## Cu3Au-type PdCu<sub>3</sub>, started as Pm-3m
LDA results
density of states within about 0.2 eV of the Fermi energy: 0.343 states/eV per atom

## tetragonal CdSnO<sub>2</sub> (cadmium tin oxide) (space group P4mm, #99)
PBE+D3 results
theoretical band gap: 0.62 eV

## tetragonal Pb<sub>2</sub>NbRuO<sub>6</sub> (lead niobium ruthenium oxide) (space group P4/mmm, #123)
LDA results
magnetization M: 0.09 Bohr magnetons per atom

## tetragonal sodium (space group I4/mmm, #139)
r²SCAN+SOC results
theoretical band gap: 0.00 eV
lab value: Na (bcc, Im-3m): band gap 0 eV (a metal, no gap)

## trigonal Hf<sub>2</sub>N<sub>2</sub>Se (space group P-3m1, #164), on the lattice of Hf2N2S
TPSS results
conduction-band effective mass: 0.43 mₑ

## fluorite iridium oxide
PBE results
density ρ: 12.20 g/cm^3
average distance from each atom to its closest neighbor: 2.148 Å
a: 4.961 Å
average distance from the Ir site to its 8 nearest neighbors: 2.148 Å
lab value: IrO2 (P42/mnm): density 11.7 g/cm³

## orthorhombic PdNi intermetallic (space group Pmmn, #59)
SevenNet-l3i5 (machine-learned potential) results
K<sub>0</sub>: 183 GPa

## monoclinic Ga<sub>3</sub>PAs<sub>2</sub> (space group Cm, #8), +2% uniaxial strain along [010]
PBE results
strain energy: 3.067 meV atom⁻¹
axial stress under uniaxial loading (tensile positive): 2.134 GPa

## TiMo3Se8 (space group P-6m2)
HSE06 results
remark: doubtful: the gap is so narrow that the bands may be crossed or inverted
theoretical band gap: 0.11 eV

## trigonal SnSi<sub>5</sub>C<sub>6</sub> (space group P3m1, #156), +1.6% uniaxial strain along [0001]
PBE0@PBE results
theoretical band gap: 2.23 eV

## Ba2ZrTiO6 (space group P4mm)
PBEsol+U results
remark: doubtful
hole conductivity effective mass (directional harmonic mean): 1.196 mₑ

## ordered In<sub>0.5</sub>Ga<sub>0.5</sub>S, ultrathin sheet, -1.5% uniaxial strain in its plane, at right angles to a shortest lattice vector
PBE+D3(BJ) results
remark: doubtful
ionisation energy: 6.20 eV

## VO2 (space group I4/mmm)
r2SCAN results
a: 9.851 Å
cell length c: 5.794 Å
density ρ: 1.960 g/cm^3
average distance from each atom to its closest neighbor: 1.768 Å
minimum distance from V to its nearest neighbors: 1.767 Å
maximum first-shell V–neighbour separation r<sub>max</sub>: 1.770 Å
lab value: VO2 (P21/c): density 4.65 g/cm³

## rhombohedral GeSb<sub>2</sub>S<sub>4</sub> (space group R3m, #160), +1% uniaxial strain along [0001], other dimensions held
r²SCAN+rVV10 results
remark: doubtful: the gap is so narrow that the bands may be inverted
conduction-band effective mass: 0.26 mₑ

## tetragonal MnFe<sub>2</sub>Al intermetallic (space group I4/mmm, #139), at 12 GPa
LDA results
remark: doubtful: the gap is so narrow that the bands may be crossed or inverted
theoretical band gap: 0.10 eV

## trigonal Au<sub>2</sub>CuSn<sub>3</sub> intermetallic (space group P-3m1, #164)
r2SCAN results
density of states within about 0.4 eV of the Fermi energy: 0.323 states/eV per atom

## tetragonal CsTlHBr (space group P4mm, #99)
LDA results
E<sub>f</sub>: -0.74 eV atom⁻¹

## ferroelectric LiTaO3 (space group R3c), +2.4% biaxial strain in the (0001) plane
PBE results
volume: 11.2 Å³/atom
lab value: unstrained LiTaO3 (R3c): volume 10.57 Å³/atom (293 K, diffraction)

## trigonal GaAl<sub>2</sub>Sb<sub>3</sub> (gallium aluminum antimonide) (space group P3m1, #156)
PBE results
volume: 30.2 Å³/atom

## fluorite thorium dioxide, +2% biaxial strain in the (001) plane, other dimensions held
PBEsol results
strain energy: 16.19 meV atom⁻¹
direction-averaged in-plane stress σ<sub>ip</sub> (positive for tension): 9.034 GPa

## Heusler Co2MnGa (space group Fm-3m)
MACE-MPA-0 (machine-learned potential) results
G<sub>VRH</sub>: 93.36 GPa
aggregate Young's modulus Y (VRH): 236.9 GPa
elastic constant C<sub>11</sub>: 234.0 GPa
elastic constant C<sub>12</sub>: 138.8 GPa
elastic constant C<sub>44</sub>: 146.2 GPa
Poisson's ratio (Hill): 0.269

## Fe4SiO7 (space group P3)
PBE+U results
volume: 11.0 Å³/atom

## body-centered cubic molybdenum
PBEsol results
volume: 15.3 Å³/atom
lab value: volume 15.57 Å³/atom (diffraction)

## CsKTe (space group F-43m), on the lattice of CsKSe
LDA results
G<sub>VRH</sub>: 1.10 GPa
aggregate Young's modulus Y (VRH): 3.26 GPa
elastic constant C<sub>11</sub>: 34.52 GPa
elastic constant C<sub>12</sub>: 27.85 GPa
elastic constant C<sub>44</sub>: 0.40 GPa

## rhombohedral ordered InGa<sub>0.5</sub>Al<sub>0.5</sub>O<sub>3</sub> (space group R3, #146), at 4 GPa
PBE+D3 results
volume: 10.9 Å³/atom

## cubic SrCaAlTaO<sub>6</sub> (space group F-43m, #216)
PBEsol results
conduction-band effective mass: 0.75 mₑ

## trigonal Ta<sub>2</sub>Nb<sub>4</sub>C<sub>3</sub> (tantalum niobium carbide) (space group P-3m1, #164)
PBEsol results
theoretical band gap: 0.00 eV

## monoclinic KO<sub>3</sub>Cl (space group P2<sub>1</sub>/m, #11)
PBEsol results
remark: without LO-TO splitting
highest-frequency Γ mode without LO–TO splitting: 936 cm⁻¹
lab value: highest zone-centre phonon 982 cm⁻¹ (Raman)

## tetragonal HfTa<sub>3</sub>N<sub>4</sub> (hafnium tantalum nitride) (space group P4/mmm, #123)
PBE results
D(E<sub>F</sub>): 0.403 states/eV per atom

## wurtzite zinc oxide (space group P6<sub>3</sub>mc, #186), +1.5% biaxial strain in the (0001) plane
PBE results
strain energy: 3.523 meV atom⁻¹
direction-averaged in-plane stress σ<sub>ip</sub> (positive for tension): 3.010 GPa

## rhombohedral PtNiCu<sub>2</sub> intermetallic (space group R-3m, #166)
PBEsol results
Fermi-surface average of v<sub>F</sub>: 4.320 10⁵ m/s
direction-averaged ω<sub>p</sub>: 5.879 eV
unscreened plasma energy in the basal plane: 6.518 eV
ω<sub>p</sub> ∥ c: 4.327 eV
ρ × λ (directional average): 8.122 10⁻¹⁶ Ω m²
resistivity–mean free path product in the basal plane: 6.719 10⁻¹⁶ Ω m²

## hexagonal AlBP<sub>2</sub> (space group P-6m2, #187)
PBE+D4 results
volume: 19.2 Å³/atom